{"compound": "As1 Br1 Fe2", "space_group": "P-6m2", "system": "at 15 GPa", "method": "GGA-PBEsol", "magnetic moment per atom [μB/atom]": 0.6}
{"compound": "S4 Sn1 V1", "space_group": "Cmmm", "method": "SCAN", "magnetic moment per atom [μB/atom]": 0.2}
{"compound": "Y2Fe17C3", "space_group": "R-3m", "method": "GGA-PBEsol", "magnetic moment per atom [μB/atom]": 1.4}
{"compound": "Hf1 Mo2 O8 Ti1", "space_group": "Immm", "system": "on the lattice of Zr2HfTiO8", "method": "GGA-PBEsol", "magnetic moment per atom [μB/atom]": 0.3}
{"compound": "Ba2 Co1 H6 O6", "space_group": "P21/c", "method": "GGA-PBE", "magnetic moment per atom [μB/atom]": 0.2}
{"compound": "marcasite chromium diantimonide", "method": "GGA-PBE", "magnetic moment per atom [μB/atom]": 0.7, "experimental value": "CrSb2 (I4/mcm): saturation moment per atom 0.4 μB (saturation moment)"}
{"compound": "calcite-type iron borate", "system": "spins alternating (0001) planes", "method": "rSCAN", "magnetic moment per atom [μB/atom]": 0.0}
{"compound": "Fe1 Li2 Mn1 O4", "space_group": "I-4m2", "system": "+2% uniaxial strain along [110], other dimensions held", "method": "GGA-PBE", "magnetic moment per atom [μB/atom]": 1.0}
{"compound": "Hg1 Mn1 S1 Se1", "space_group": "P3m1", "method": "GGA-PBEsol", "magnetic moment per atom [μB/atom]": 1.2}
{"compound": "Al1 Co4 Ta1", "space_group": "F-43m", "method": "GGA-PBE", "magnetic moment per atom [μB/atom]": 0.1}
{"compound": "Pb2Ni3F10", "space_group": "C2/m", "method": "r²SCAN", "magnetic moment per atom [μB/atom]": 0.0}
{"compound": "Cu2MnSn", "space_group": "Cmcm", "system": "-0.75% biaxial strain in the (100) plane", "method": "SCAN", "magnetic moment per atom [μB/atom]": 1.0, "experimental value": "unstrained Cu2MnSn (Heusler, Fm-3m): saturation moment per atom 1.03 μB (0 K)"}
{"compound": "Co2 Fe3 Ni7", "space_group": "Pmmm", "system": "-3% biaxial strain in the (001) plane", "method": "GGA-PBE", "magnetic moment per atom [μB/atom]": 1.3}
{"compound": "Co4 Fe5 Ni1", "space_group": "Cmmm", "system": "+2.4% biaxial strain in the (001) plane, other dimensions held", "method": "GGA-PBEsol", "magnetic moment per atom [μB/atom]": 2.1, "experimental value": "unstrained Co4 Fe5 Ni1 (alloy, Im-3m): saturation moment per atom 2.126 μB (300 K, VSM saturation at room temperature)"}
{"compound": "Bi2 Fe1 O6 Ru1", "space_group": "C2/m", "method": "GGA-PBEsol", "magnetic moment per atom [μB/atom]": 0.5}
{"compound": "Fe2 Na4 O5 Rb2", "space_group": "P42/mnm", "method": "r²SCAN", "magnetic moment per atom [μB/atom]": 0.0}